Zr3Ga2 [No. 127] by PBE → theoretical band gap 0.00 eV
HfO2 [P42/nmc], N substituting for O, under +1% of biaxial strain in the (001) plane, 12.5% N by HSE06@PBE → theoretical widest gap near the Fermi level 2.869 eV, theoretical gap between filled and empty levels 2.481 eV, net spin moment of the cell 1 μB, largest spin moment on one atom 0.265 μB [experiment: undoped HfO2 (phase not stated): band gap = 5.68 eV]
1T-TiTe2 [P-3m1] by LDA → volume 25.2 Å³ per atom [experiment: volume = 26.76 Å³/atom (diffraction)]
HfZrSi2 [Pmn21], (100) surface, 7.5 Å film by PBE → work function 3.54 eV
NiCu2Al4 [No. 160], (11-20)-oriented surface, 4.1 Å film by MACE-MPA-0 (machine-learned potential) → surface energy 1.19 J/m²
cubic AlAs, (110)-oriented surface, 8.0 Å film by PBEsol → mean distance to the nearest neighbour 2.439 Å, distance between the film's outermost nuclei 6.526 Å, shortest distance between two atoms 2.430 Å
YMn6Sn4Ge2 [No. 191] by PBEsol (remark: doubtful: it includes the strain energy of another functional's geometry) → energy of formation -0.26 eV per atom
Cu6GaSn [No. 187], neutral H at an interstitial site (H_i), 24-atom cell, from the pure elements by SCAN (remark: doubtful: it includes the strain energy of another functional's geometry) → defect formation energy 0.50 eV
TaP [No. 109], substitutional Nb impurity at the Ta site (Nb_Ta), 1 in 18 by HSE06 → theoretical gap between filled and empty levels 0.000 eV
TaOs2Al [Fm-3m] by WC → density of states within about 0.4 eV of the Fermi level 0.074 states/eV per atom
Cs2O6BrCl [No. 8], (010)-oriented surface, 6.4 Å film by HSE06@PBE → electron affinity 1.51 eV
O3-NaScO2, (11-20)-oriented surface, 9.4 Å film by PBEsol → surface energy 1.53 J/m²
Na3VO4 [I-42m] by r2SCANh → theoretical widest gap near the Fermi level 5.236 eV, theoretical gap between filled and empty levels 5.236 eV
IrAgSi2 [No. 31] by vdW-DF → density of states within about 0.4 eV of the Fermi level 0.344 states/eV per atom
CdGeBr2Cl4, free-standing 2D crystal by HSEsol → electron affinity 4.83 eV
PdTaNbS6 [Cm], sheet, 2 layers by r2SCAN+rVV10 → theoretical band gap 0.00 eV
Zn4SO3 [P-43m] by PBEsol+D3 → bulk modulus 136 GPa
RbAu3Se2 [P-3m1], Bi substituting for Se, 1 in 12 by MACE-MPA-0 (machine-learned potential) (remark: doubtful: it relaxed to a cell whose proportions differ from the given one's by over 8%) → substitution energy 1.12 eV
GaVC2 [No. 160], (11-20)-oriented surface, 4.9 Å film by PBEsol → theoretical band gap 0.00 eV
bcc Fe [Im-3m], (110) surface, 8.0 Å film by PBEsol → theoretical band gap 0.00 eV [experiment: bulk Fe (Im-3m): band gap = 0 eV (a metal, no gap)]
RuPdGeSi [P21], (100) surface, 14.4 Å film by LDA → work function 4.64 eV
InAlSb2 [R3m], (11-20) surface, 9.1 Å film by PBE → mean distance to the nearest neighbour 2.733 Å, distance between the film's outermost nuclei 7.745 Å, shortest distance between two atoms 2.683 Å
orthorhombic PdS2 [Pbca], sheet, 2 layers by rev-vdW-DF2 → electron affinity 4.71 eV
CrTaO4 [No. 31], (100)-oriented surface, 9.1 Å film by PBEsol → electron affinity 4.71 eV
wurtzite SiC, substitutional In impurity at the Si site (In_Si), under -0.75% of biaxial strain in the (0001) plane, 1 in 18 by PBEsol (remark: doubtful) → net spin moment of the cell 0.300 μB, largest spin moment on one atom 0.017 μB
ordered CdSe0.5S0.5 [No. 115] by PBEsol → bulk modulus 57 GPa
KO3Br [R3m], Rb substituting for K, 1 in 7 by HSE06@PBE → theoretical widest gap near the Fermi level 5.061 eV, theoretical gap between filled and empty levels 5.061 eV
SrSnS2 [No. 14], (010)-oriented surface, 17.5 Å film by HSE06@PBE → electron affinity 2.08 eV
Bi2Sb2S3Te3 [No. 8] by PBE+D3(BJ) → lattice constant a 20.00 Å, lattice constant b 4.156 Å, lattice constant c 7.085 Å, density 6.537 g/cm³, mean distance to the nearest neighbour 2.777 Å, β of the conventional cell 100.3 °
Ba3HfTi2O9 [No. 164] by PBE → volume 13.6 Å³ per atom
marcasite-type RuP2 [No. 58], substitutional Mn impurity at the Ru site (Mn_Ru), 1 in 8 by PBEsol → net spin moment of the cell 0.999 μB, largest spin moment on one atom 1.055 μB
TiPdSi2 [No. 11], (010)-oriented surface, 7.1 Å film by PBE → surface energy 1.35 J/m²